Computed values

When Cd3 Fe2 Ru1 (space group P4/mmm) is calculated with PBEsol (remark: without LO-TO splitting), the top optical phonon is 221 cm⁻¹. We ran r²SCAN+D3(BJ) on F3 H2 P1 (space group Cmcm) (at 1.5 GPa) (remark: doubtful: it relaxed to a cell whose proportions differ from the given one's by over 8%; without LO-TO splitting) and found that its top optical phonon is 2680 cm⁻¹. We ran optB88-vdW on Sr2TeI2 (space group P-3m1) (remark: without LO-TO splitting) and found that its top optical phonon is 158 cm⁻¹. When ZrCrAu8 (space group P4/m) (on the lattice of ZrTiAu8) is calculated with PET-OMat-S (machine-learned potential) (remark: without LO-TO splitting), the top optical phonon is 173 cm⁻¹. When Pt2 Sr1 Zr1 (space group P4/mmm) is calculated with r2SCAN (remark: without LO-TO splitting), the top optical phonon is 191 cm⁻¹. When Mg3Pd6Ag2Au (space group C2/m) (-0.8% biaxial strain in the (001) plane) is calculated with SevenNet-l3i5 (machine-learned potential) (remark: without LO-TO splitting), the top optical phonon is 243 cm⁻¹. We ran MACE-MPA-0 (machine-learned potential) on MgCu2Sn2 (space group C2/m) (remark: without LO-TO splitting) and found that its top optical phonon is 217 cm⁻¹. We ran r2SCAN on Ag1 Cu1 Ni2 O4 (space group P-6m2) (remark: without LO-TO splitting) and found that its top optical phonon is 680 cm⁻¹. We ran r2SCAN on Ge2 Hf1 O8 Zr1 (space group I-4m2) (+1.6% biaxial strain in the (100) plane) (remark: without LO-TO splitting) and found that its top optical phonon is 891 cm⁻¹. When Mg1 P2 Sn2 (space group Cmc21) is calculated with MACE-MPA-0 (machine-learned potential) (remark: without LO-TO splitting), the top optical phonon is 303 cm⁻¹. We ran MACE-MPA-0 (machine-learned potential) on Co1 Mn1 Ni1 Pt1 (space group Pmmm) (-1.5% biaxial strain in the (001) plane) (remark: without LO-TO splitting) and found that its top optical phonon is 248 cm⁻¹. We ran PBEsol on Co2MoSi3 (space group P-4m2) (remark: without LO-TO splitting) and found that its top optical phonon is 408 cm⁻¹. We ran LDA on As1 Au1 Cs2 (space group Cmcm) (remark: without LO-TO splitting) and found that its top optical phonon is 219 cm⁻¹. We ran PET-OMat-S (machine-learned potential) on Cd3HgTl4Cl4 (space group I-42m) (+1.2% biaxial strain in the (001) plane) (remark: without LO-TO splitting) and found that its top optical phonon is 102 cm⁻¹. We ran HSE06+D3(BJ) on Cd1 Sb1 Se3 (space group R-3) (remark: without LO-TO splitting) and found that its top optical phonon is 271 cm⁻¹. When S2 Sc2 Te1 (space group Immm) (+4.5% biaxial strain in the (100) plane, other dimensions held) is calculated with r2SCAN (remark: without LO-TO splitting), the top optical phonon is 281 cm⁻¹. We ran LDA on Ga1 Sb1 (space group P42/mnm) (remark: without LO-TO splitting) and found that its top optical phonon is 240 cm⁻¹. Measurements on Ga1 Sb1 (zinc blende, F-43m) find a highest zone-centre phonon of 225.6 cm⁻¹ (Raman scattering). We ran WC on Rb2ScGaBr6 (space group R-3) (remark: without LO-TO splitting) and found that its top optical phonon is 225 cm⁻¹. We ran LDA on Bi2 S3 (space group P21/c) (remark: without LO-TO splitting) and found that its top optical phonon is 289 cm⁻¹. When Al1 B3 N4 (space group P-4m2) is calculated with GFN1-xTB (tight binding) (remark: without LO-TO splitting), the top optical phonon is 1035 cm⁻¹. When As1 Ga2 Sb5 Sn2 Zn2 (space group C2) is calculated with r2SCAN (remark: without LO-TO splitting), the top optical phonon is 218 cm⁻¹. When O3 Pb1 Ti1 (space group Pm-3m) (on the lattice of PbWO3) is calculated with r2SCAN (remark: without LO-TO splitting), the top optical phonon is 445 cm⁻¹. Experimentally, unstrained O3 Pb1 Ti1 (tetragonal, P4mm) has a highest zone-centre phonon of 794 cm⁻¹ (single crystal, A1(LO3) mode, Raman). When Hf1 In1 Sb1 (space group P4/nmm) is calculated with r2SCAN (remark: without LO-TO splitting), the top optical phonon is 173 cm⁻¹. We ran r2SCAN on tetragonal Ag2CdI4 (space group I-42m) (+1.2% biaxial strain in the (100) plane) (remark: without LO-TO splitting) and found that its top optical phonon is 140 cm⁻¹. We ran PBEsol on Ga1 Ir1 Sc1 Ti1 (space group P4mm) (remark: without LO-TO splitting) and found that its top optical phonon is 288 cm⁻¹. When Ta2NbWRu2 (space group Cmmm) is calculated with MACE-MPA-0 (machine-learned potential) (remark: without LO-TO splitting), the top optical phonon is 203 cm⁻¹. We ran MACE-MPA-0 (machine-learned potential) on Co3Si (space group Fm-3m) (remark: without LO-TO splitting) and found that its top optical phonon is 279 cm⁻¹. When TaC (space group Cmcm) is calculated with PET-OMAD-S (machine-learned potential) (remark: without LO-TO splitting), the top optical phonon is 629 cm⁻¹. We ran LDA on NaH2N (space group P-421m) (remark: without LO-TO splitting) and found that its top optical phonon is 3182 cm⁻¹. Experiment gives NaH2N (Fddd) a highest zone-centre phonon of 3261 cm⁻¹ (powder, 295 K, Raman spectroscopy). We ran r2SCAN on MgRuPdIn (space group F-43m) (-0.8% biaxial strain in the (111) plane) (remark: without LO-TO splitting) and found that its top optical phonon is 285 cm⁻¹. When Bi1 Fe1 La3 (space group R3m) (+2% biaxial strain in the (0001) plane, other dimensions held) is calculated with MACE-MPA-0 (machine-learned potential) (remark: without LO-TO splitting), the top optical phonon is 106 cm⁻¹. When ordered In0.75Ga0.25P (space group P3m1) is calculated with r2SCAN (remark: without LO-TO splitting), the top optical phonon is 362 cm⁻¹.